Within PET-OMat-S (machine-learned potential), Ti3MnFe2 (P4/mmm, tetragonal) is found to have a shear modulus (Hill average) of 82.09 GPa, a Young's modulus (Hill average) of 213.6 GPa, an elastic constant C11 of 337.8 GPa, an elastic constant C12 of 101.9 GPa, an elastic constant C13 of 97.68 GPa and an elastic constant C33 of 338.7 GPa. Mn2Li5Ga (Pbam) was studied in GGA-PBEsol, where its formation energy equals 0.2 eV per atom. AgCuPdSn (Pmmm, orthorhombic) was studied in r²SCAN+rVV10, where its formation energy equals -0.1 eV per atom. CdSnSTe (I-4m2, tetragonal) was studied in PET-OMat-S (machine-learned potential), where its lowest optical phonon at the zone centre (negative if imaginary) equals -95.29 cm⁻¹. HfZr5GaSb2 (Amm2, orthorhombic) (-3% biaxial (001) strain at constant perpendicular cell length) was studied in r2SCAN meta-GGA, where its density of states within about 0.2 eV of the Fermi level equals 0.306 states/eV per atom, its energy relative to the unstrained cell equals 35.84 meV/atom and its mean in-plane stress, positive in tension equals -9.394 GPa. BiTe2Cl4 (P-1, triclinic) was studied in DFT-LDA (remark: doubtful: it relaxed to a cell whose proportions differ from the given one's by over 8%), where its volume equals 30 Å³ per atom. Ti4SnSiN2 (P-6m2, hexagonal) was studied in GGA-PBEsol (remark: without LO-TO splitting), where its highest zone-center phonon frequency equals 588 cm⁻¹. CoNi5 (P4/mmm) was studied in HSE06 hybrid DFT, where its net magnetic moment equals 1.0 μB per atom. TlAsP2S6 (P21, monoclinic) (using the TlSbP2S6 cell parameters) was studied in HSE06 hybrid DFT, where its mean distance to the nearest neighbour equals 2.158 Å and its mean distance from the As site to its 5 nearest neighbours equals 2.597 Å. InGaO3 (Cmc21, orthorhombic) (ε_biax = -1% in the (010) plane) was studied in rev-vdW-DF2, where its volume equals 13 Å³ per atom. In experiments on unstrained InGaO3 (P63/mmc), the volume is 11.42 Å³/atom (diffraction). Within HSE06 hybrid DFT, Sr2ZrSnO6 (P4/mmm, tetragonal) is found to have a formation energy of -2.9 eV per atom. Within r2SCAN meta-GGA, Na2AuGaF6 (C2/m, monoclinic) (ε_biax = +1% in the (100) plane) is found to have an energy relative to the unstrained cell of 0.082 meV/atom and a mean in-plane stress, positive in tension of 0.496 GPa. Within r2SCAN meta-GGA, BaCrO4 (I41/a) (at 2.5 GPa) is found to have a hole mass (harmonic mean over directions) of 2.251 m_e. Within PBEsol+SOC, LaCsSe2 (R-3m) is found to have a mean electron effective mass of 0.54 electron masses. NiCo2Pd (P3m1) was studied in r2SCAN meta-GGA, where its formation energy equals 0.1 eV per atom. Within r2SCAN meta-GGA, Pb2ZrSnO6 (Pm, monoclinic) is found to have a shortest distance from O to its first shell of neighbours of 2.004 Å and a longest distance from O to its first shell of neighbours of 2.209 Å. BaHfSb2O8 (C2/m, monoclinic) (ε_biax = -1.5% in the (001) plane) was studied in HSE06 hybrid DFT, where its calculated smallest direct gap equals 4.469 eV, its energy relative to the unstrained cell equals 3.047 meV/atom and its mean in-plane stress, positive in tension equals -1.548 GPa. VMo2PtSe8 (P2/m) was studied in HSE06 hybrid DFT (remark: doubtful), where its calculated band gap equals 0.0 eV. Co5Ni (Cmmm, orthorhombic) (-0.8% [100] uniaxial strain) was studied in r2SCAN meta-GGA, where its net magnetic moment equals 1.7 μB per atom. CsSbTe2 (R3m) (+3.6% shear strain between [0001] and [11-20]) was studied in DFT-LDA, where its energy relative to the unstrained cell equals 3.183 meV/atom and its shear stress equals 0.744 GPa. Cd4ZnS5 (I-4m2) (-0.8% biaxial strain in the (001) plane) was studied in PET-MAD-S 1.6 (machine-learned potential), where its energy relative to the unstrained cell equals 0.516 meV/atom and its mean in-plane stress, positive in tension equals -0.432 GPa. Ti3NiS6 (R-3, rhombohedral) (ε_biax = +0.8% in the (0001) plane) was studied in AM05, where its density of states within about 0.2 eV of the Fermi level equals 0.357 states/eV per atom, its energy relative to the unstrained cell equals 1.248 meV/atom and its mean in-plane stress, positive in tension equals 1.415 GPa. Within SOGGA, CrPt (P4/mmm, tetragonal) is found to have a volume of 13 Å³ per atom. Within vdW-DF-C09, Ti6CdSn (Pmm2, orthorhombic) (remark: doubtful: it includes the strain energy of another functional's geometry) is found to have a formation energy of -0.2 eV per atom. WNb5Al2 (P-4m2) was studied in BEEF-vdW (remark: doubtful: it includes the strain energy of another functional's geometry), where its formation energy equals -0.2 eV per atom. Within RPA@r²SCAN, La2GeCl2 (R-3m, rhombohedral) is found to have a formation energy of -1.8 eV per atom. Within PET-OMat-S (machine-learned potential), LuNi5 (P6/mmm, hexagonal) (+3% [0001] uniaxial strain, lateral dimensions fixed) is found to have an energy relative to the unstrained cell of 10.42 meV/atom and a uniaxial stress, positive in tension of 8.167 GPa. Cs2K2Zn4Sb3P (Cm, monoclinic) (+0.8% [001] uniaxial strain) was studied in SevenNet-0+D3(BJ) (machine-learned potential), where its energy relative to the unstrained cell equals 0.251 meV/atom and its uniaxial stress, positive in tension equals 0.328 GPa. Within r2SCAN meta-GGA, NiCu7 (I4/mmm, tetragonal) is found to have a lattice constant a of 3.572 Å, a lattice constant c of 14.14 Å, a density of 9.267 g/cm³ and a mean distance to the nearest neighbour of 2.506 Å. NaLaAg2Cl6 (R3, rhombohedral) (under an applied pressure of 6 GPa) was studied in HSE06 hybrid DFT, where its calculated band gap equals 4.3 eV. Within WC, MgCdTe2 (P-4m2) is found to have an elastic Debye temperature of 164.2 K. C4H12Ag2N4O8Pt (P21/c, monoclinic) (under an applied pressure of 2 GPa) was studied in rVV10, where its volume equals 10 Å³ per atom. As measured, C4H12Ag2N4O8Pt (P21/c) at ambient pressure has a volume of 10.39 Å³/atom (120 K, diffraction).